Calculated properties

Crystal; Symmetry; Case; Method; Remark; Result; measured
ScPb2NbO6; Amm2; substitutional nitrogen impurity at the oxygen site (next to 2 Sc), 8.33% N-doped; r²SCAN0; doubtful; calculated largest gap near EF 2.006 eV; undoped ScPb2NbO6 (alloy, Pm-3m): band gap 3.2 eV (optical absorption edge)
bismuth selenide (Bi2Se3); Pnma; (100) slab, film thickness 5.8 Å; DFT (PBEsol); -; "average nearest-neighbour interatomic distance 2.746 angstrom; film thickness (nucleus to nucleus) 5.433 angstrom; smallest interatomic separation 2.673 angstrom"; -
CoPd; R-3m; -; MEAM (force field); -; cell volume per atom 13.2 A^3/atom; -
HfTaNbC3; I4mm; neutral hafnium-on-niobium antisite defect, 30 atoms per supercell, pure elements as reference; DFT-LDA; doubtful: it includes the strain energy of another functional's geometry; defect formation enthalpy ΔHf -1.15 eV; -